{"formula": "CsKSnN2", "sg": "P-4m2", "xc": "PET-OMat-S (machine-learned potential)", "formation energy [eV per atom]": 0.71}
{"formula": "NaGaZr2O6", "sg": "P4/mmm", "xc": "GGA-PBE", "remark": "doubtful: it includes the strain energy of another functional's geometry", "formation energy [eV per atom]": -2.25}
{"formula": "EuSiCO", "sg": "P3m1", "xc": "r²SCAN", "remark": "doubtful: it includes the strain energy of another functional's geometry", "formation energy [eV per atom]": -0.31}
{"formula": "MgHgZnTe3", "sg": "P3m1", "xc": "PET-OMAD-S (machine-learned potential)", "formation energy [eV per atom]": -0.43}
{"formula": "YIn2", "sg": "P4/nmm", "xc": "SevenNet-0 (machine-learned potential)", "formation energy [eV per atom]": -0.40}
{"formula": "Ti3Co3Ge2Si", "sg": "P-6", "xc": "SevenNet-0 (machine-learned potential)", "formation energy [eV per atom]": -0.72}
{"formula": "CaAg2GeO4", "sg": "I-42m", "xc": "r²SCAN", "remark": "doubtful: it includes the strain energy of another functional's geometry", "formation energy [eV per atom]": -1.54}
{"formula": "Ga3B3N5As", "sg": "P3m1", "xc": "PET-OMat-S (machine-learned potential)", "remark": "doubtful: it includes the strain energy of another functional's geometry", "formation energy [eV per atom]": -0.38}
{"formula": "Cu2CdO4", "sg": "I41/a", "xc": "DFT-LDA", "formation energy [eV per atom]": -0.99}
{"formula": "NiAs", "sg": "P63/mmc", "case": "started as wurtzite", "xc": "SevenNet-l3i5 (machine-learned potential)", "formation energy [eV per atom]": -0.07, "measured": "formation enthalpy -72 kJ/mol (hexagonal, 298 K)"}
{"formula": "In6P5As", "sg": "C222", "xc": "DFT-LDA", "remark": "doubtful: it includes the strain energy of another functional's geometry", "formation energy [eV per atom]": -0.22}
{"formula": "Mg3CdZn2O6", "sg": "Cm", "xc": "PBEsol+D3", "formation energy [eV per atom]": -2.05}
{"formula": "TaNbO5", "sg": "I4mm", "xc": "GGA-PBE", "formation energy [eV per atom]": -2.68}
{"formula": "SrCuOTe", "sg": "Cmcm", "xc": "r²SCAN", "remark": "doubtful: it includes the strain energy of another functional's geometry", "formation energy [eV per atom]": -1.23}
{"formula": "SrCuOS", "sg": "Cmcm", "xc": "MACE-MPA-0 (machine-learned potential)", "formation energy [eV per atom]": -1.41}
{"formula": "LiCl", "sg": "I4/mmm", "xc": "PET-MAD-S 1.6 (machine-learned potential)", "remark": "doubtful: it includes the strain energy of another functional's geometry", "formation energy [eV per atom]": -2.02, "measured": "LiCl (Fm-3m): formation enthalpy -408.5 kJ/mol (compiled standard enthalpy)"}
{"formula": "PtCo3GeS2", "sg": "R-3m", "xc": "RPBE", "remark": "doubtful: it includes the strain energy of another functional's geometry", "formation energy [eV per atom]": 0.06}
{"formula": "Ta3VO8", "sg": "P2/m", "xc": "GGA-PBE", "formation energy [eV per atom]": -2.61}
{"formula": "CoCu", "sg": "P2/m", "xc": "GGA-PBEsol", "formation energy [eV per atom]": 0.14}
{"formula": "CoNiSi4", "sg": "I41/amd", "xc": "GGA-PBEsol", "formation energy [eV per atom]": -0.56}
{"formula": "PtCu5Sn6", "sg": "C2/m", "xc": "GGA-PBEsol", "formation energy [eV per atom]": -0.17}
{"formula": "Ag3Cu2NiSn2", "sg": "Pmm2", "xc": "GGA-PBEsol", "formation energy [eV per atom]": 0.01}
{"formula": "IrPdNi2Si4", "sg": "Pm", "xc": "rSCAN", "remark": "doubtful: it includes the strain energy of another functional's geometry", "formation energy [eV per atom]": -0.54}
{"formula": "1T-TaSe2", "xc": "PBE+D3(BJ)", "formation energy [eV per atom]": -0.79}